Calculated properties

NaLiGa2Te4 (I-4), (100) surface, 6.8 Å film
functional: DFT (PBEsol)
computed smallest direct gap: 1.363 eV

Pb<sub>2</sub>SSe(110) slab (P4/mmm), 6.0 Å thin film
functional: HSE06@PBE
computed band gap: 2.07 eV
observed: bulk PbS0.5Se0.5 (alloy, Fm-3m): band gap = 0.33 eV (300 K)